Calculations on AgScSnO$_4$ (I$\bar{4}$, no. 82) with SCAN yield a calculated minimum direct band gap of 1.881 eV.
With HISS+SOC, we obtain for ordered ZnGe$_{0.5}$Si$_{0.5}$As$_2$ (I$\bar{4}$2m, no. 121) a calculated minimum direct band gap of 0.758 eV.
Calculations on Y$_6$MoO$_{12}$ (R$\bar{3}$, no. 148) (-1.5% uniaxial strain along [11-20]) with HSEsol yield a calculated minimum direct band gap of 3.678 eV.
Calculations on ZnIn2SnN4 (I-4) with HSE06 yield a calculated minimum direct band gap of 0.846 eV and a directionally averaged hole effective mass (harmonic mean) of 0.207 mₑ.
Calculations on ordered AgInSe$_{0.5}$S$_{1.5}$ (C2, no. 5) (+0.5% biaxial strain in the (001) plane) with r²SCAN yield a calculated minimum direct band gap of 0.716 eV.
Calculations on NaLiAg2HfS4 (P-42m) (-2% biaxial strain in the (001) plane) with HSE06 yield a calculated minimum direct band gap of 3.624 eV.
With PBEsol, we obtain for Na$_2$PbHgCl$_6$ (R3, no. 146) (+1.5% uniaxial strain along [1-100], other dimensions held) a calculated minimum direct band gap of 2.615 eV.
Calculations on ordered Mg$_{0.25}$Hg$_{0.25}$Zn$_{0.5}$Se (P$\bar{4}$m2, no. 115) (-3% biaxial strain in the (001) plane) with PBEsol yield a calculated minimum direct band gap of 0.646 eV.
Calculations on indium sesquioxide (In$_2$O$_3$) (R3m, no. 160) with HSE06 yield a calculated minimum direct band gap of 2.444 eV. Measurements on In2O3 (bixbyite, Ia-3) find a band gap of 2.93 eV.
With HSE06, we obtain for half-Heusler TiIrSb (F-43m) (+2.4% uniaxial strain along [110], other dimensions held) a calculated minimum direct band gap of 2.397 eV. In experiments on unstrained TiIrSb (F-43m), the smallest direct gap is 2.4 eV (powder, diffuse reflectance).
With HSE06, we obtain for RbZn$_2$BO$_3$Br$_2$ (R32, no. 155) a calculated minimum direct band gap of 5.391 eV. As measured, it has an optical gap of 5.79 eV (UV absorption edge).
Calculations on ordered BeMgSe$_{1.5}$S$_{0.5}$ (Cm, no. 8) with HSE06 yield a calculated minimum direct band gap of 3.747 eV and a directionally averaged hole effective mass (harmonic mean) of 0.521 mₑ.
Calculations on ordered Sc$_{0.125}$Ga$_{0.375}$Al$_{0.5}$N (P3m1, no. 156) with HSE06 yield a calculated minimum direct band gap of 4.297 eV.
Calculations on BaAs (P-6m2) with HSE06 yield a calculated minimum direct band gap of 1.479 eV.
Calculations on GaAl$_2$BAs$_4$ (P3m1, no. 156) (on the lattice of GaAl2BP4) with optB88-vdW yield a calculated minimum direct band gap of 0.316 eV.
With GW (G0W0@PBEsol), we obtain for Ba$_2$SrWO$_6$ (Fm$\bar{3}$m, no. 225) (on the lattice of Ba2CaWO6) a calculated minimum direct band gap of 4.570 eV.
Calculations on SrWS$_4$ (I4$_1$/a, no. 88) with PBE0+SOC yield a calculated minimum direct band gap of 2.805 eV, a Voigt–Reuss–Hill shear modulus of 10.30 GPa, a VRH Young's modulus of 27.98 GPa, a C11 of 56.29 GPa, a C12 of 27.95 GPa and a C13 of 24.46 GPa.
With GW (G0W0@r2SCAN), we obtain for Na$_2$Mg$_2$Si$_2$O$_7$ (P$\bar{3}$1m, no. 162) a calculated minimum direct band gap of 7.095 eV.
Calculations on kesterite copper zinc tin selenide (I$\bar{4}$, no. 82) (at 3 GPa) with evGW0@r2SCAN yield a calculated minimum direct band gap of 0.361 eV. Experimentally, Cu2ZnSnSe4 (tetragonal (kesterite or stannite), I-4) at ambient pressure has a band gap of 0.95 eV (300 K, spectroscopic ellipsometry).
With HSEsol, we obtain for ordered MgSe$_{0.4}$Te$_{0.6}$ (I$\bar{4}$m2, no. 119) (+1.6% uniaxial strain along [001], other dimensions held) a calculated minimum direct band gap of 2.826 eV.
With GW (G0W0@PBE), we obtain for ordered Hf$_{0.25}$Zr$_{0.5}$Ti$_{0.25}$O$_2$ (Pm, no. 6) (+1% biaxial strain in the (001) plane) a calculated minimum direct band gap of 5.749 eV.
Calculations on ordered PbHg$_{0.5}$Zn$_{0.5}$Te$_2$ (Pmm2, no. 25) with r²SCAN yield a calculated minimum direct band gap of 0.190 eV.
With DD-RSH-CAM, we obtain for In$_5$Al$_2$As$_4$P$_3$ (R3m, no. 160) a calculated minimum direct band gap of 1.058 eV.
Calculations on CdHfN$_2$ (R$\bar{3}$m, no. 166) with WC yield a calculated minimum direct band gap of 2.028 eV.
Calculations on Pb$_2$Ge$_3$SeTe$_4$ (Imm2, no. 44) with SOGGA (remark: doubtful: it relaxed to a cell whose proportions differ from the given one's by over 8%) yield a calculated minimum direct band gap of 0.283 eV.
Calculations on NaCu$_3$O$_2$ (P$\bar{3}$m1, no. 164) with PBEsol yield a calculated minimum direct band gap of 1.169 eV.
Calculations on SrAgP (P63/mmc) with PBEsol yield a calculated minimum direct band gap of 0.215 eV.
With r2SCAN+SOC, we obtain for SrBiS$_2$Cl (C2/m, no. 12) a calculated minimum direct band gap of 1.877 eV.
With r²SCAN, we obtain for ordered AgSn$_{0.5}$Ge$_{0.5}$Br$_3$ (R3, no. 146) (remark: doubtful: this method may have relaxed the cell to another structure than the given one) a calculated minimum direct band gap of 2.952 eV.
Calculations on calcium selenate (CaSeO$_4$) (I4$_1$/amd, no. 141) with mBEEF yield a calculated minimum direct band gap of 4.385 eV.
Calculations on Ge3SeTe2 (P3m1) with LDA yield a calculated minimum direct band gap of 0.487 eV.
With PBE0, we obtain for bromine chloride (BrCl) (Cmcm, no. 63) a calculated minimum direct band gap of 4.056 eV.